DFT (PBEsol) run on O3-NaScO₂, (112̄0) surface, 9.4 Å thick film finished: ionization potential = 4.58 eV
r2SCAN meta-GGA run on NaCl-type YbS, (001) surface, 17.0 Å thick film (remark: 4f levels left out) finished: ionization potential = 5.08 eV
DFT (PBE) run on InGaY₂N₄ in P4̄2m, substitutional Cd impurity at the In site (CdIn), sublattice concentration 1/4 finished: lattice constant a = 5.127 Å, lattice constant c = 4.887 Å, mean distance from the doped site to its 4 nearest neighbours = 2.330 Å, change in volume per atom = 0.119 %
PW91 run on Sr₃Ir₂O₇ in Ccce, neutral H at an interstitial site (Hᵢ), 48-atom cell, chemical potentials of the pure elements (remark: doubtful: it includes the strain energy of another functional's geometry) finished: formation energy = 0.34 eV
DFT (PBE) run on Au₆Cu in R3̄m, (112̄0) surface, 5.8 Å thick film (remark: doubtful) finished: density of states within about 0.2 eV of the Fermi level = 0.292 states/eV per atom
DFT (PBE) run on Sn₂GeSiO₈ in Pmmm, neutral antisite Ge on the Sn sublattice (GeSn) (site 2 of 2), 24-atom supercell finished: mean outward shift of the defect site's first shell of neighbours = -0.095 Å, largest shift of a host atom = 0.116 Å
r2SCAN+D3(BJ)-ATM run on CsRbIn₂Te₄ in C2, substitutional Se impurity at the Te site (SeTe) (site 2 of 2), sublattice concentration 1/16 (remark: doubtful: it includes the strain energy of another functional's geometry) finished: substitution energy = -0.40 eV
optB88-vdW run on TlI in Cmcm, substitutional Te impurity at the I site (TeI), sublattice concentration 1/12 (remark: doubtful) finished: net spin moment of the cell = 0.206 μB, largest spin moment on one atom = 0.100 μB
r2SCAN meta-GGA run on ZrTiGe₂Si₂ in C2 (remark: doubtful: it includes the strain energy of another functional's geometry) finished: formation energy = -0.45 eV/atom
DFT (PBEsol) run on CdSnP₂ in P3m1, (112̄0) surface, 8.3 Å thick film finished: ionization potential = 5.13 eV
r2SCAN meta-GGA run on ordered InP₀.₄As₀.₆ in R3m finished: calculated smallest direct gap = 0.442 eV [experiment: InP0.4As0.6 (alloy, F-43m): band gap 0.79 eV (film, 77 K, photoluminescence)]
LAK run on Ca2NH in P-3m1, (11-20) surface, 10.4 Å film finished: calculated smallest direct gap = 0.960 eV
PET-OMAD-S+D3(BJ) (machine-learned potential) run on Sc₄Sb₃AsSe₈Te₄ in R3m finished: volume = 24.2 Å³/atom
PBE+D3(BJ) run on CsI₃ in Pnma, (001) surface, 5.0 Å thick film finished: electron affinity = 3.97 eV
DFT (PBEsol) run on ordered ZnSe₀.₅Te₀.₅ in Pmn2₁, (100) surface, 4.1 Å thick film finished: ionization potential = 5.79 eV
DFT (PBEsol) run on In₂CS in P3m1, substitutional Sn impurity at the In site (SnIn) (4-fold site), doped with 5.56% tin, biaxially strained by +1% in the ordered crystal's own (0001) plane finished: calculated gap between filled and empty levels = 0.000 eV